Computed values

| compound | symmetry | case | theory | volume per atom [Å³/atom] | lab value |
|---|---|---|---|---|---|
| monoclinic RbTaSCl₄ | C2, no. 5 | -1% biaxial strain in the (010) plane | GGA-PBEsol | 27 | - |
| monoclinic Cu₅In | C2/m, no. 12 | +3% biaxial strain in the (001) plane | PET-OMat-S (machine-learned potential) | 14 | - |
| tetragonal ordered Hf₀.₅Ti₀.₅TaGe | P4mm, no. 99 | - | PET-OMAD-S (machine-learned potential) | 17 | - |
| SiP | C2/m | -1.5% uniaxial strain along [010] | r2SCAN+D4 | 21 | unstrained SiP (Cmc21): volume 20.64 Å³/atom (293 K, diffraction) |
| rhombohedral ordered PbS₀.₄Se₀.₄Te₀.₂ | R3m, no. 160 | -1% uniaxial strain along [0001] | MACE-MPA-0 (machine-learned potential) | 30 | - |
| monoclinic Ba₂La₂O₅ | C2/m, no. 12 | - | GGA-PBEsol | 19 | - |
| tetragonal WMo₂ | P4/mmm, no. 123 | - | rMS-RPBEl | 16 | - |
| Sc9Hf2Zr | Immm | -1.5% uniaxial strain along [010] | SevenNet-0 (machine-learned potential) | 24 | - |
| Mn2OsC6As6 | P-31m | - | SevenNet-l3i5 (machine-learned potential) | 22 | - |
| rhombohedral MgHfO₃ (magnesium hafnate) | R3̄, no. 148 | - | r²SCAN | 11 | - |
| Nb6Pt3CuNi2 | C2/m | - | PET-OMat-S (machine-learned potential) | 16 | - |
| orthorhombic nickel germanide | Pnma, no. 62 | -2% uniaxial strain along [001] | r2SCAN+rVV10 | 13 | unstrained NiGe (Pnma): volume 13.40 Å³/atom (diffraction) |
| Cd5ZnTe6 | P3m1 | - | BEEF-vdW | 36 | - |
| cubic W (tungsten) | Pm3̄n, no. 223 | - | GGA-PBEsol | 16 | volume 16.42 Å³/atom (diffraction) |
| IrPd | R-3m | - | DFT-LDA | 14 | - |
| 2H-NbSe2 | P63/mmc | +3% biaxial strain in the (0001) plane | HSE06+D3(BJ) | 22 | unstrained NbSe2 (P63/mmc): volume 21.44 Å³/atom (diffraction) |